Computed values

When hexagonal La₂O₂S (space group P3̄m1, no. 164) is calculated with GGA-PBE, the V/N is 19.9 Å^3/atom. Measurements on it find a volume of 19.70 Å³/atom (diffraction). We ran r2SCAN+rVV10 on orthorhombic La₂ZrS₅ (space group Pnma, no. 62) and found that its V/N is 21.9 Å^3/atom. As measured, La2ZrS5 (Pnma) has a volume of 21.71 Å³/atom (100 K, diffraction). When orthorhombic Rb₃Ti₃O(PO₄)₃(P₂O₇) (space group Pca2₁, no. 29) is calculated with revPBE+D3, the V/N is 14.1 Å^3/atom. We ran r2SCANh on L12 LaPd₃ and found that its V/N is 18.5 Å^3/atom. Experiment gives it a volume of 18.89 Å³/atom (diffraction). We ran HSEsol on hexagonal Ce₃Al (space group P6₃/mmc, no. 194) and found that its V/N is 29.0 Å^3/atom. Experimentally, it has a volume of 29.27 Å³/atom (diffraction). When c-In₂O₃ is calculated with rVV10, the V/N is 13.8 Å^3/atom. Measurements on it find a volume of 12.94 Å³/atom (diffraction). When rock-salt AgCl (space group Fm-3m) is calculated with revTPSS, the V/N is 21.1 Å^3/atom. When it is measured, the volume is 21.33 Å³/atom (diffraction). We ran BLYP on beta-K₃AlF₆ (space group I4/m, no. 87) and found that its V/N is 16.4 Å^3/atom. We ran optB86b-vdW on lillianite Pb₃Bi₂S₆ and found that its V/N is 25.9 Å^3/atom. Experimentally, it has a volume of 25.89 Å³/atom (diffraction). When antiferroelectric KCN is calculated with revTPSS, the V/N is 23.4 Å^3/atom. We ran vdW-DF3-opt2 on cubic Cd₄As₂I₃ (space group Pa3̄, no. 205) and found that its V/N is 30.9 Å^3/atom. Experiment gives it a volume of 30.46 Å³/atom (diffraction). We ran RPBE on anglesite (PbSO₄) and found that its V/N is 15.9 Å^3/atom. We ran HSE06 on α-PbAlO(BO₃) and found that its V/N is 11.7 Å^3/atom. Experimentally, it has a volume of 11.33 Å³/atom (diffraction). We ran GGA-PBE on alpha-InCl (space group P2₁3, no. 198) and found that its V/N is 31.2 Å^3/atom. Measurements on it find a volume of 29.56 Å³/atom (diffraction). We ran B3LYP on trigonal Se (space group P3221) (remark: it relaxed far from the starting structure) and found that its V/N is 41.6 Å^3/atom. In the lab, it shows a volume of 26.10 Å³/atom (diffraction). We ran r2SCAN0 on rhombohedral SbAs (space group R3m, no. 160) and found that its V/N is 26.8 Å^3/atom. Measurements on SbAs (R-3m) find a volume of 25.35 Å³/atom (diffraction). We ran HSEsol on SbO2 (space group Pna21) and found that its V/N is 12.7 Å^3/atom. Measurements on SbO2 (Pna21) find a volume of 12.81 Å³/atom (diffraction). We ran GGA-PBE on orthorhombic SbSeI (space group Pnma, no. 62) and found that its V/N is 36.0 Å^3/atom. Measurements on it find a volume of 31.15 Å³/atom (diffraction). When hexagonal Th₇Rh₃ (space group P6₃mc, no. 186) is calculated with HSE06, the V/N is 27.2 Å^3/atom. When Th7Rh3 (P63mc) is measured, the volume is 27.40 Å³/atom (diffraction). We ran r2SCANh on B2 NiAl and found that its V/N is 11.6 Å^3/atom. In experiments on NiAl (Pm-3m), the volume is 11.96 Å³/atom (diffraction). When zircon-type TbPO₄ is calculated with HSEsol, the V/N is 11.8 Å^3/atom. Experimentally, it has a volume of 12.19 Å³/atom (diffraction). We ran r²SCAN on γ-Ag₂WO₄ (space group Fd3̄m, no. 227) and found that its V/N is 14.6 Å^3/atom. When orthorhombic InBr (space group Cmcm, no. 63) is calculated with optB86b-vdW, the V/N is 31.7 Å^3/atom. As measured, it has a volume of 32.67 Å³/atom (diffraction). We ran GGA-PBEsol on CdI2-type MgI₂ and found that its V/N is 34.6 Å^3/atom. Experimentally, it has a volume of 34.18 Å³/atom (150 K, diffraction). We ran GGA-PBEsol on tetragonal AgAlTe₂ (space group I4̄2d, no. 122) and found that its V/N is 29.9 Å^3/atom. Experimentally, AgAlTe2 (I-42d) has a volume of 29.31 Å³/atom (diffraction). We ran PBE+D3 on monoclinic K₃GdF₆ (space group P2₁/c, no. 14) and found that its V/N is 19.2 Å^3/atom. We ran LDA on D8m V₅Si₃ and found that its V/N is 12.4 Å^3/atom. Measurements on it find a volume of 13.21 Å³/atom (diffraction). When Mo is calculated with B3LYP, the V/N is 16.0 Å^3/atom. In experiments on it, the volume is 15.58 Å³/atom (diffraction). We ran B3LYP on wurtzite MgTe and found that its V/N is 34.8 Å^3/atom. Measurements on it find a volume of 32.42 Å³/atom (diffraction). When TbB4 (space group P4/mbm) is calculated with vdW-DF3-opt2, the V/N is 10.1 Å^3/atom. As measured, it has a volume of 10.22 Å³/atom (diffraction). When monoclinic PbCrO₄ is calculated with MS2, the V/N is 14.6 Å^3/atom. As measured, it has a volume of 14.67 Å³/atom (diffraction). We ran HSEsol on WAl4 (space group Cm) and found that its V/N is 15.7 Å^3/atom.